{"formula": "ZnTi4", "sg": "I4/mmm, No. 139", "case": "+2.4% biaxial strain in the (100) plane, other dimensions held", "xc": "MACE-MPA-0 (machine-learned potential)", "remark": "without LO-TO splitting", "maximum zone-center phonon frequency (no LO-TO splitting) [cm^-1]": 232}
{"formula": "TaCo2", "sg": "Cmmm", "xc": "HSE06 hybrid DFT", "remark": "without LO-TO splitting", "maximum zone-center phonon frequency (no LO-TO splitting) [cm^-1]": 310}
{"formula": "full-Heusler GaMnCo2", "expt.": "GaMnCo2 (Fm-3m): highest zone-centre phonon 260 cm⁻¹ (film, room-temperature infrared reflectance and transmittance)", "xc": "GGA-PBEsol", "remark": "without LO-TO splitting", "maximum zone-center phonon frequency (no LO-TO splitting) [cm^-1]": 270}
{"formula": "Cu2HgTiTe4", "sg": "I-42m", "xc": "r2SCAN meta-GGA", "remark": "without LO-TO splitting", "maximum zone-center phonon frequency (no LO-TO splitting) [cm^-1]": 282}
{"formula": "ZnLa2BaS5", "sg": "I4/mcm, No. 140", "xc": "GGA-PBEsol", "remark": "without LO-TO splitting", "maximum zone-center phonon frequency (no LO-TO splitting) [cm^-1]": 375}
{"formula": "PtKO6I", "sg": "P312, No. 149", "case": "+1.5% biaxial strain in the (11-20) plane, other dimensions held", "xc": "GGA-PBEsol", "remark": "without LO-TO splitting", "maximum zone-center phonon frequency (no LO-TO splitting) [cm^-1]": 639}
{"formula": "EuGe2-type barium disilicide", "case": "+3.6% shear strain between [0001] and [1-100]", "expt.": "BaSi2 (orthorhombic, Pnma): highest zone-centre phonon 486 cm⁻¹ (film, Raman microscopy)", "xc": "PET-MAD-S 1.6 (machine-learned potential)", "remark": "without LO-TO splitting", "maximum zone-center phonon frequency (no LO-TO splitting) [cm^-1]": 417}
{"formula": "WBi6O12", "sg": "R-3, No. 148", "case": "+4.5% shear strain between [1-100] and [11-20]", "xc": "GGA-PBEsol", "remark": "without LO-TO splitting", "maximum zone-center phonon frequency (no LO-TO splitting) [cm^-1]": 784}
{"formula": "3R-copper indium oxide", "expt.": "highest zone-centre phonon 678 cm⁻¹ (3-layer polytype, powder, Raman)", "xc": "HISS", "remark": "without LO-TO splitting", "maximum zone-center phonon frequency (no LO-TO splitting) [cm^-1]": 705}
{"formula": "Sn2Pb3SeTe4", "sg": "I4mm, No. 107", "case": "+1.2% uniaxial strain along [100]", "xc": "PET-OMAD-S (machine-learned potential)", "remark": "without LO-TO splitting", "maximum zone-center phonon frequency (no LO-TO splitting) [cm^-1]": 114}
{"formula": "Mn2NiPt9", "sg": "P-3m1", "case": "+2.4% biaxial strain in the (0001) plane, other dimensions held", "xc": "GGA-PBEsol", "remark": "without LO-TO splitting", "maximum zone-center phonon frequency (no LO-TO splitting) [cm^-1]": 202}
{"formula": "Cd3Se2Te", "sg": "P3m1, No. 156", "xc": "Stillinger-Weber (force field)", "remark": "without LO-TO splitting", "maximum zone-center phonon frequency (no LO-TO splitting) [cm^-1]": 249}
{"formula": "ScHOSe", "sg": "P21/m, No. 11", "case": "on the lattice of YHOSe", "xc": "GGA-PBEsol", "remark": "without LO-TO splitting", "maximum zone-center phonon frequency (no LO-TO splitting) [cm^-1]": 3449}
{"formula": "In2RuFeSc2", "sg": "Amm2, No. 38", "case": "+2.4% uniaxial strain along [100]", "xc": "HSE06 hybrid DFT", "remark": "without LO-TO splitting", "maximum zone-center phonon frequency (no LO-TO splitting) [cm^-1]": 291}
{"formula": "GaTaP", "sg": "P4/nmm, No. 129", "xc": "HSE06 hybrid DFT", "remark": "without LO-TO splitting", "maximum zone-center phonon frequency (no LO-TO splitting) [cm^-1]": 348}
{"formula": "V6MoW3", "sg": "Amm2", "case": "on the lattice of Nb6MoW3", "xc": "GGA-PBEsol", "remark": "without LO-TO splitting", "maximum zone-center phonon frequency (no LO-TO splitting) [cm^-1]": 227}
{"formula": "InPt2Cd", "sg": "Pmm2, No. 25", "xc": "HISS", "remark": "without LO-TO splitting", "maximum zone-center phonon frequency (no LO-TO splitting) [cm^-1]": 176}
{"formula": "GaAlAsSb", "sg": "Pmc21", "case": "+1% biaxial strain in the (100) plane", "xc": "PBEsol+D3(BJ)", "remark": "without LO-TO splitting", "maximum zone-center phonon frequency (no LO-TO splitting) [cm^-1]": 354}
{"formula": "A15 trichromium silicide", "case": "-2% biaxial strain in the (111) plane", "xc": "GGA-PBEsol", "remark": "without LO-TO splitting", "maximum zone-center phonon frequency (no LO-TO splitting) [cm^-1]": 450}
{"formula": "Cu2WTi5", "sg": "I4/mmm, No. 139", "xc": "GGA-PBEsol", "remark": "without LO-TO splitting", "maximum zone-center phonon frequency (no LO-TO splitting) [cm^-1]": 262}
{"formula": "InSiTe3", "sg": "P-31m", "case": "+2.4% biaxial strain in the (0001) plane", "xc": "rVV10", "remark": "without LO-TO splitting", "maximum zone-center phonon frequency (no LO-TO splitting) [cm^-1]": 454}
{"formula": "Ag2CaBaAs2", "sg": "P-3m1, No. 164", "case": "+1% biaxial strain in the (11-20) plane", "xc": "BEEF-vdW", "remark": "without LO-TO splitting", "maximum zone-center phonon frequency (no LO-TO splitting) [cm^-1]": 176}
{"formula": "Sn5C3", "sg": "I-42m, No. 121", "xc": "PET-OMat-S+D3(BJ) (machine-learned potential)", "remark": "without LO-TO splitting", "maximum zone-center phonon frequency (no LO-TO splitting) [cm^-1]": 529}
{"formula": "GaInCuAgTe4", "sg": "I-4, No. 82", "xc": "PET-OMAD-S (machine-learned potential)", "remark": "without LO-TO splitting", "maximum zone-center phonon frequency (no LO-TO splitting) [cm^-1]": 196}
{"formula": "silver tetrathiophosphate (Ag3PS4)", "sg": "Pmn21, No. 31", "case": "-1% biaxial strain in the (100) plane", "xc": "GGA-PBEsol", "remark": "without LO-TO splitting", "maximum zone-center phonon frequency (no LO-TO splitting) [cm^-1]": 524}
{"formula": "VMnIrNi", "sg": "Pmmm", "case": "-1% uniaxial strain along [100]", "xc": "GGA-PBEsol", "remark": "doubtful; without LO-TO splitting", "maximum zone-center phonon frequency (no LO-TO splitting) [cm^-1]": 269}
{"formula": "Al2Tl2SeTe3", "sg": "P3m1, No. 156", "xc": "r2SCAN+rVV10", "remark": "without LO-TO splitting", "maximum zone-center phonon frequency (no LO-TO splitting) [cm^-1]": 356}
{"formula": "WNbS2Te2", "sg": "P-6m2, No. 187", "xc": "r2SCAN+rVV10", "remark": "without LO-TO splitting", "maximum zone-center phonon frequency (no LO-TO splitting) [cm^-1]": 375}
{"formula": "AlB3NAs3", "sg": "Pm, No. 6", "xc": "HSE06 hybrid DFT", "remark": "without LO-TO splitting", "maximum zone-center phonon frequency (no LO-TO splitting) [cm^-1]": 977}
{"formula": "GaCaSr2N3", "sg": "P4/mmm, No. 123", "case": "+5.4% shear strain between [110] and [001]", "xc": "SOGGA", "remark": "without LO-TO splitting", "maximum zone-center phonon frequency (no LO-TO splitting) [cm^-1]": 806}
{"formula": "InTlNa2Br4", "sg": "P2/m, No. 10", "case": "+1.5% uniaxial strain along [100]", "xc": "GGA-PBEsol", "remark": "without LO-TO splitting", "maximum zone-center phonon frequency (no LO-TO splitting) [cm^-1]": 149}
{"formula": "Au2CuV", "sg": "I-4m2, No. 119", "xc": "HSE06 hybrid DFT", "remark": "not the ground state; doubtful: the cell isn't fully relaxed; without LO-TO splitting", "maximum zone-center phonon frequency (no LO-TO splitting) [cm^-1]": 205}